Simulation summary

AsCdRb (P4/nmm) / r2SCAN+rVV10 / shear elastic modulus: 16 GPa / elastic modulus: 40 GPa
MoO3-II (P21/m) / r2SCAN+rVV10 / volume per atom: 12 Å^3/atom; vs expt.: MoO3 (Pnma): volume 12.69 Å³/atom (diffraction)